Simulation summary

aluminum oxychloride (No. 59) | revPBE+D3 | V/N 15 Å^3/atom; vs experiment: volume = 16.71 Å³/atom (diffraction)
Cu2MnAl Heusler alloy | r2SCAN+D4 | net magnetization 0.9 Bohr magnetons per atom; vs experiment: saturation moment per atom = 0.95 μB (moment per Mn)
lead hafnate (No. 55) | hybrid DFT (HSE06) | modulus of elasticity in shear (isotropic) 77.5 GPa | effective isotropic Young modulus Y 193 GPa | isotropic Poisson's ratio 0.247 | elastic stiffness constant C11 189 GPa | elastic stiffness constant C12 78.6 GPa | elastic stiffness constant C13 59.0 GPa
1T-VSe2 (P-3m1) | vdW-DF3-opt2 (remark: the same as without the splitting, since it is a metal in vdW-DF3-opt2) | highest Γ-point phonon frequency including LO-TO splitting 339 cm^-1
double perovskite lanthanum magnesium titanate | HSE06+D3 | computed E_gap 5.0 eV
strontium metatantalate (No. 62) | B3LYP | a-axis length 11.173 Å | lattice constant b 7.687 Å | c 5.676 Å; vs experiment: a = 11.013, b = 7.632, c = 5.621 Å (diffraction, on the paper's own axes)
silver iodate (No. 29) | HSE06, corrected for spin-orbit coupling | ΔE_f -0.2 eV atom⁻¹; vs experiment: formation enthalpy = -171.1 kJ/mol (298 K)
strontium selenate (No. 14) | optB88-vdW | V/N 15 Å^3/atom; vs experiment: volume = 14.52 Å³/atom (diffraction)
palladium iodate (No. 61), based on the r²SCAN-rVV10 crystal structure | HISS | computed minimum direct band gap 4.04 eV
La4FeSb2Se10 (No. 57) | r2SCAN+D3 (remark: D3 may have made this false) | V/N 25 Å^3/atom; vs experiment: volume = 25.19 Å³/atom (293 K, diffraction)
inverse spinel cobalt gallate (No. 74) | PBE0 | high-frequency dielectric constant 3.88
UO (Fm-3m) | HSE06, corrected for spin-orbit coupling | ΔE_f -2.6 eV atom⁻¹
AuBe5-type ZrNi5 | vdW-DF-cx | ΔE_f -0.3 eV atom⁻¹; vs experiment: formation enthalpy = -209.9 kJ/mol (powder, calorimetry)
rock-salt NaBr (Fm-3m) | DFT-PBE | modulus of elasticity in shear (isotropic) 11.3 GPa | effective isotropic Young modulus Y 28.4 GPa | isotropic Poisson's ratio 0.257 | elastic stiffness constant C11 38.7 GPa | elastic stiffness constant C12 10.0 GPa | elastic stiffness constant C13 10.0 GPa; vs experiment: shear modulus = 11.6 GPa, Young's modulus = 29.26 GPa (NaCl structure, polycrystal, 298 K, Voigt-Reuss-Hill average of single-crystal constants, from single-crystal elastic constants), Poisson's ratio = 0.26 (cubic, 293 K, polycrystal average from single-crystal data), C11 = 48 GPa (4.2 K), C12 = 9.7 GPa (rock-salt, single crystal, 293 K)
CsCl-type TiCo | r2SCAN+D3 | ΔE_f -0.4 eV atom⁻¹; vs experiment: formation enthalpy = -82.6 kJ/mol, or -0.428 eV/atom (298 K, direct synthesis calorimetry)
tin niobate (No. 15) | AM05 | V/N 13 Å^3/atom; vs experiment: volume = 12.87 Å³/atom (diffraction)